DFT results

r2SCAN+D3(BJ) run on KMnAs (P4/nmm), in the unit cell of BaMnAs finished: density of states within about 0.2 eV of the Fermi level = 0.630 states/eV per atom, spin polarisation near the Fermi level = 8.90 %, largest spin moment on one atom = 3.272 μB; vs observed: unstrained KMnAs (P4/nmm): ordered moment 4.03 μB (for Mn, at 14 K, by neutron diffraction)
GW (G0W0@r2SCAN) run on Y3NbO7 (Cmcm), +2.4% biaxial strain in the (001) plane finished: calculated smallest direct gap = 4.967 eV
r2SCAN run on Nb3Si5C8 (P3m1), pressure: 8 GPa finished: lattice constant a = 3.145 Å, lattice constant c = 21.32 Å, density = 4.683 g/cm³, mean distance to the nearest neighbour = 1.914 Å, shortest distance from Nb to its first shell of neighbours = 2.011 Å, longest distance from Nb to its first shell of neighbours = 2.183 Å
SCAN+rVV10 run on Ca4BiSe2Cl (I4/mmm) (remark: doubtful) finished: hole mass (harmonic mean over directions) = 0.406 m_e
r2SCAN+D3(BJ) run on PtSn4 (Ccce) finished: density of states within about 0.2 eV of the Fermi level = 0.277 states/eV per atom
LDA run on Hf3Pt (Pm-3n) finished: density of states within about 0.2 eV of the Fermi level = 1.113 states/eV per atom
PBEsol run on VInF3 (Pm-3m) finished: largest spin moment on one atom = 2.486 μB
r2SCAN run on Sr2CaMgCl8 (Cmmm) finished: volume = 29.1 Å³/atom
DD-r2SCANH run on vacancy-ordered double perovskite Rb2SeBr6, uniaxial strain ∥ [111]: -1.2% finished: calculated smallest direct gap = 3.574 eV
rMS-RPBEl run on Mo3Pd2 (I4/mmm) finished: volume = 15.1 Å³/atom
LDA run on Mo2VSi2 (P4/mbm) finished: density of states within about 0.2 eV of the Fermi level = 0.846 states/eV per atom
r2SCAN+SOC run on LiSbO3 (R-3c) finished: hole mass (harmonic mean over directions) = 2.318 m_e
r2SCAN+rVV10+SOC run on Ta3W (Immm), shear strain of +3.6% between the [100] and [010] directions finished: calculated band gap = 0.00 eV
HSE06 run on Sr2OsBiO6 (R-3), on the lattice of Ba2OsBiO6 finished: net moment = 0.30 μB/atom
HISS run on CsCl-type FeAl, uniaxial strain ∥ [110]: +2% finished: calculated band gap = 0.00 eV; vs observed: unstrained FeAl (Pm-3m): band gap 0 eV (metallic, no gap)
HSE06 run on Ni5AgCu4Sn2 (Cm) finished: energy of formation = -0.02 eV/atom